Task: estimate the hybrid DFT (HSE06) result for Ni₂Ag₂Zn (I4/mmm).
Answer: bulk modulus 122 GPa

Q: What does DFT (r2SCAN) give for BaPb₂F₆ (Immm) (at 7.5 GPa)?
A: The lowest optical phonon at the zone centre (negative if imaginary) is 63.05 cm⁻¹, the mean electronic relative permittivity is 2.944 and the long-wavelength refractive index (mean over directions) is 1.716.

Q: What does hybrid DFT (HSE06) give for CsRb₂KI₄ (Cmmm)?
A: The volume is 52.0 Å³ per atom.

Q: What does OFR2 give for MoPt2-type WPt₂ (+3% biaxial strain in the (001) plane)?
A: The volume is 15.7 Å³ per atom.

Task: estimate the DFT (PBEsol) result for La₂In₃Sn (Cm).
Answer: density of states within about 0.2 eV of the Fermi level 0.633 states/eV per atom, shear modulus (Hill average) 33.08 GPa, Young's modulus (Hill average) 83.85 GPa, Drude plasma energy (mean over directions) 2.625 eV, resistivity times mean free path, ρλ (mean over directions) 29.68 10⁻¹⁶ Ω m² and Poisson's ratio (Hill average) 0.267

Task: estimate the DFT (r2SCAN) result for Ti₂Sn₂Te₃SSe₄ (P1).
Answer: computed band gap 0.42 eV

Task: estimate the mBEEF result for Hg₄MgS₄Se (R3m).
Answer: formation energy -0.42 eV per atom

Q: What does Vashishta (force field) give for SiO2 (P6322) (+2.4% uniaxial strain along [0001], other dimensions held)?
A: The energy relative to the unstrained cell is 2.185 meV/atom and the uniaxial stress, positive in tension is 1.918 GPa.

Task: estimate the B1WC result for CdHgZn₂O₄ (R3m).
Answer: computed band gap 0.26 eV

Q: What does GFN1-xTB (tight binding) give for rock-salt InN (Fm-3m) (+2.25% shear strain between [110] and [001])?
A: The energy relative to the unstrained cell is 1.137 meV/atom and the shear stress is 1.127 GPa.

Task: estimate the DD-RSH-CAM result for wurtzite beryllium monoxide (P6₃mc).
Answer: computed smallest direct gap 11.93 eV
In the lab, it shows a band gap of 10.6 eV (wurtzite).

Task: estimate the DFT (LDA) result for ordered CaSe₀.₂₅Te₀.₇₅ (Cmmm).
Answer: lowest optical phonon at the zone centre (negative if imaginary) 60.14 cm⁻¹

Task: estimate the hybrid DFT (HSE06) result for AlSiTe₃ (C2/m) (+1.5% biaxial strain in the (001) plane, other dimensions held).
Answer: computed band gap 1.71 eV

Task: estimate the hybrid DFT (HSE06) result for Ag₃PO₄ (trisilver phosphate) (I4̄2m).
Answer: computed smallest direct gap 2.355 eV

Task: estimate the DFT (PBEsol) result for AuBiO₂ (P2₁/m).
Answer: volume 17.1 Å³ per atom

Q: What does WC give for Nb₂VN₃ (Amm2)?
A: The density of states within about 0.2 eV of the Fermi level is 0.166 states/eV per atom.